{"formula": "MgCdIn4Se8", "sg": "F-43m, cubic", "xc": "r2SCAN meta-GGA", "magnetic moment [μB/atom]": 0.00}
{"formula": "Li2BeF4", "sg": "Cmcm", "xc": "a learned potential, harmonic, on a structure that the potential relaxed and DFT didn't", "minimum optical mode frequency at Γ from a machine-learning force field (MLFF, imaginary modes negative) [cm^-1]": 105, "highest Γ-point phonon frequency without LO-TO splitting (machine-learning potential) [cm^-1]": 934, "phonon ω_min over cell-doubling q (ML potential, < 0 if imaginary) [cm^-1]": 70, "MLIP minimum phonon frequency ω_min (negative if imaginary, otherwise 0) [cm^-1]": 0, "highest phonon frequency from a machine-learned interatomic potential [cm^-1]": 986, "MLIP-predicted mean phonon wavenumber [cm^-1]": 389}
{"formula": "LaRuSi2", "sg": "P21/m", "xc": "GGA-PBEsol", "average linear CTE at room temperature from full quasi-harmonic PBEsol calculations [ppm/°C]": 7.8, "proportion of the expansion from γ > 0 modes offset by γ < 0 modes at room temperature in PBEsol [%]": 0.0}
{"formula": "ZnSiO3", "sg": "R-3c, rhombohedral", "xc": "HSE06 hybrid DFT", "computed min. direct gap [eV]": 5.84, "theoretical density [g cm⁻³]": 5.64, "ΔE vs. competing phases [meV per atom]": 265, "experimental value": "ZnSiO3 (amorphous): density 3.86 g/cm³ (glass)"}
{"formula": "BaIn4P", "sg": "Cmmm", "xc": "r2SCAN meta-GGA", "magnetic moment [μB/atom]": 0.00}
{"formula": "LiNbO2F2", "sg": "I-4m2, tetragonal", "xc": "a learned potential, harmonic, on a structure that the potential relaxed and DFT didn't", "minimum optical mode frequency at Γ from a machine-learning force field (MLFF, imaginary modes negative) [cm^-1]": -188, "highest Γ-point phonon frequency without LO-TO splitting (machine-learning potential) [cm^-1]": 519, "phonon ω_min over cell-doubling q (ML potential, < 0 if imaginary) [cm^-1]": -179, "MLIP minimum phonon frequency ω_min (negative if imaginary, otherwise 0) [cm^-1]": -188, "highest phonon frequency from a machine-learned interatomic potential [cm^-1]": 979}
{"formula": "β-Na3SbS4", "xc": "HSE06 hybrid DFT", "computed min. direct gap [eV]": 3.25, "theoretical density [g cm⁻³]": 2.83, "ΔE vs. competing phases [meV per atom]": -13}
{"formula": "K4AgCl5", "sg": "I4, tetragonal", "xc": "r2SCAN+rVV10", "computed Eg [eV]": 3.62}
{"formula": "In6Te5Se4", "sg": "P31m, trigonal", "xc": "GGA-PBE", "largest principal effective mass of holes [m0]": 4.81, "density of states effective mass of holes mdh [m0]": 2.42, "energy separation between the highest and second-highest valence bands at the VBM k-point [eV]": 0.23, "smallest separation ΔE_min to the next band for near-edge hole states [eV]": 0.10, "mean in-plane effective mass of holes mh* [m0]": 1.00}
{"formula": "BaAlSi", "sg": "P-6m2", "xc": "r2SCAN meta-GGA", "width of the hyperbolic energy window [eV]": 0.20, "chroma": 1, "CIELAB L*": 67, "CIE a*": -1, "b*": 1, "plasma energy (minimum over polarisation directions) [eV]": 2.29}
{"formula": "Li3N", "sg": "Pm-3n", "xc": "r2SCAN meta-GGA", "mean atomic volume [A^3/atom]": 7.8, "experimental value": "Li3N (P6/mmm): volume 11.36 Å³/atom (diffraction)"}
{"formula": "RbAg2Sc3Te6", "sg": "C2/m, monoclinic", "xc": "r2SCAN, of the electrons alone, at long wavelengths", "birefringence δ": 0.217, "refractive index n": 3.080}